Simulation summary

DFT-PBE predicts that Co3Au (Pm-3m) has a directionally averaged bare plasma frequency of 6.559 eV, a direction-averaged ρλ of 6.566 10⁻¹⁶ Ω m², an enthalpy of mixing ΔH_mix with respect to pure Fm-3m gold and Fm-3m cobalt of 148.8 meV/atom, a ν (Hill average) of 0.284, a polycrystalline longitudinal elastic wave velocity v_l of 4.969 km s⁻¹ and a S-wave velocity of the polycrystalline material of 2.729 km s⁻¹.
DFT (LDA) predicts that AgPt (P4/mmm) has a directionally averaged bare plasma frequency of 6.905 eV, an unscreened plasma energy in the basal plane of 7.612 eV, a c-axis Drude plasma frequency of 5.210 eV, a direction-averaged ρλ of 8.210 10⁻¹⁶ Ω m², a ρλ perpendicular to the c-axis of 6.714 10⁻¹⁶ Ω m² and a ρ_0λ along c of 14.82 10⁻¹⁶ Ω m².
DFT-r2SCAN gives Pt a directionally averaged bare plasma frequency of 8.815 eV and a direction-averaged ρλ of 3.602 10⁻¹⁶ Ω m². Experimentally, it has a plasma energy of 5.15 eV (fcc, optical).
DFT-PBE predicts that Sr (Im-3m) (remark: doubtful) has a directionally averaged bare plasma frequency of 2.502 eV.
DFT-PBEsol predicts that L12-ordered NiPd3 has a directionally averaged bare plasma frequency of 7.019 eV, a direction-averaged ρλ of 4.411 10⁻¹⁶ Ω m², an enthalpy of mixing ΔH_mix with respect to pure Fm-3m nickel and Fm-3m palladium of 29.06 meV/atom, a ν (Hill average) of 0.348, a polycrystalline longitudinal elastic wave velocity v_l of 5.070 km s⁻¹ and a S-wave velocity of the polycrystalline material of 2.446 km s⁻¹.
DFT-PBE predicts that Pd has a directionally averaged bare plasma frequency of 7.439 eV and a direction-averaged ρλ of 4.128 10⁻¹⁶ Ω m². As measured, it has a plasma energy of 6.5 eV (crystalline, Drude fit).
DFT-PBE gives AlCo (R-3m) a directionally averaged bare plasma frequency of 3.999 eV, an unscreened plasma energy in the basal plane of 4.013 eV, a c-axis Drude plasma frequency of 3.970 eV, a direction-averaged ρλ of 17.05 10⁻¹⁶ Ω m², a ρλ perpendicular to the c-axis of 17.04 10⁻¹⁶ Ω m² and a ρ_0λ along c of 17.07 10⁻¹⁶ Ω m².
DFT-PBE gives Ca3La (Pm-3m) a directionally averaged bare plasma frequency of 2.664 eV, a direction-averaged ρλ of 15.02 10⁻¹⁶ Ω m² and an enthalpy of mixing ΔH_mix with respect to pure Fm-3m calcium and Fm-3m lanthanum of 102.1 meV/atom.
DFT-PBEsol gives body-centered cubic Li a directionally averaged bare plasma frequency of 6.694 eV, a direction-averaged ρλ of 9.486 10⁻¹⁶ Ω m² and a mean density of states in a window of roughly ±0.4 eV centred on E_F of 0.491 states/eV per atom. In the lab, Li (Im-3m) shows a plasma energy of 6.4 eV (by fitting optical data).
DFT-r2SCAN predicts that L10 AuPd has a directionally averaged bare plasma frequency of 6.338 eV, an unscreened plasma energy in the basal plane of 6.518 eV, a c-axis Drude plasma frequency of 5.961 eV, a direction-averaged ρλ of 9.951 10⁻¹⁶ Ω m², a ρλ perpendicular to the c-axis of 8.898 10⁻¹⁶ Ω m² and a ρ_0λ along c of 13.04 10⁻¹⁶ Ω m².
DFT-PBE predicts that L12 AuPd3 has a directionally averaged bare plasma frequency of 6.078 eV and a direction-averaged ρλ of 7.038 10⁻¹⁶ Ω m².
DFT-PBE gives Co3Ru (Pm-3m) a directionally averaged bare plasma frequency of 6.412 eV, a direction-averaged ρλ of 4.488 10⁻¹⁶ Ω m², an enthalpy of mixing ΔH_mix with respect to pure Fm-3m cobalt and Fm-3m ruthenium of 122.5 meV/atom, a ν (Hill average) of 0.261, a polycrystalline longitudinal elastic wave velocity v_l of 6.048 km s⁻¹ and a S-wave velocity of the polycrystalline material of 3.439 km s⁻¹.